Simulation summary

Crystal  Space group  System  Functional  Volume [A^3/atom]  measured
In$_{5}$Sb$_{4}$Bi  R3m, no. 160  +0.8% (0001) biaxial strain  PET-OMat-S+D3(BJ) (machine-learned potential)  36.1  -
cubic Laves phase HfCo$_{2}$  -  +3% uniaxial deformation along [001]  DFT-PBE  13.8  unstrained HfCo2 (Fd-3m): volume = 13.68 Å³/atom (diffraction)